Simulation summary

Compound	Symmetry	System	Theory	Remark	Result	experiment
orthorhombic ordered HfBr2.5Cl0.5	Amm2	-	rVV10	-	bulk modulus 19 GPa	-
tetragonal YLiTe2	I41/amd	-	GGA-PBEsol	-	lowest optical phonon at the zone centre (negative if imaginary) 42.55 cm⁻¹	-
rhombohedral Ga4C3	R-3m	+1.6% biaxial strain in the (0001) plane, other dimensions held	HISS	-	computed band gap 1.54 eV	-
tetragonal CuAg2GeTe4	I-42m	-	HSE06 hybrid DFT	-	energy of formation -0.13 eV/atom	-
B19 VPt	Pmma	-1.6% uniaxial strain along [010]	GGA-PBEsol	-	volume 13.7 Å³/atom	unstrained VPt (P4/mmm): volume 14.08 Å³/atom (diffraction)
trigonal Cu3Mg2Sb	P-3m1	-	r2SCAN meta-GGA	-	energy of formation 0.02 eV/atom	-
cubic Ga5MgO8	F-43m	-	HSE06 hybrid DFT	-	density of states within about 0.4 eV of the Fermi level 0.074 states/eV per atom	-
rhombohedral Zn3MgSe3Te	R3m	-	DFT-LDA	-	volume 24.2 Å³/atom	-
hexagonal Na2K4PAs	P-6m2	-	r2SCAN meta-GGA	-	hole mass (harmonic mean over directions) 0.901 m_e	-
Ba2Ga2O5	Imma	-	MACE-MPA-0 (machine-learned potential)	-	volume 15.2 Å³/atom	-
rhombohedral Pd3Se2	R32	at 10 GPa	MACE-MPA-0 (machine-learned potential)	-	volume 17.3 Å³/atom	-
tetragonal Pd2Ti3	I4/mmm	-	PET-MAD-S 1.6 (machine-learned potential)	without LO-TO splitting	top optical phonon 275 cm-1	-
Au2CdSiS4	Pmn21	on the lattice of Au2ZnSiS4	HSE06 hybrid DFT	-	computed smallest direct gap 2.646 eV	-
LaInSi	Pmmm	-	r2SCAN meta-GGA	-	volume 25.5 Å³/atom	-
trigonal Zr3Se5Te	P3m1	-	r2SCAN+D3(BJ)	-	energy of formation -1.49 eV/atom	-
BSi2As	I-42d	-	MS2	doubtful: it includes the strain energy of another functional's geometry	energy of formation -0.07 eV/atom	-
monoclinic NiCoMg4O6	C2/m	-	HSE03	-	volume 9.3 Å³/atom	-
monoclinic In3ZnBa2	Cm	-	MS-PBEl	-	density of states within about 0.2 eV of the Fermi level 0.486 states/eV per atom	-
rhombohedral InAsO3	R3m	-	MACE-MPA-0 (machine-learned potential)	-	lowest optical phonon at the zone centre (negative if imaginary) 122.3 cm⁻¹	-
Ta2CoAl3	R-3m	+1% uniaxial strain along [11-20]	r2SCAN meta-GGA	-	lattice constant a 5.065 Å; lattice constant c 11.76 Å; density 9.508 g/cm³; mean distance to the nearest neighbour 2.589 Å; shortest distance from Co to its first shell of neighbours 2.444 Å; longest distance from Co to its first shell of neighbours 2.450 Å	-
hexagonal CuY3Mg3Si2	P-62m	-	PET-OMat-S (machine-learned potential)	-	elastic constant C44 65.10 GPa; Poisson's ratio (Hill average) 0.212; longitudinal speed of sound in a polycrystal 5.831 km/s; transverse speed of sound in a polycrystal 3.525 km/s; elastic Debye temperature 418.6 K	-
tetragonal ruthenium monosilicide (RuSi)	P4/nmm	-	PBEsol+DMFT	-	computed band gap 0.00 eV	RuSi (P213): band gap 0.26 eV (electrical transport)
rhombohedral ordered In0.8Al0.2Sb	R3m	-	MACE-MPA-0 (machine-learned potential)	-	bulk modulus 42 GPa	-
monoclinic InBi2O4F	C2/m	-	SevenNet-0 (machine-learned potential)	-	energy of formation -1.55 eV/atom	-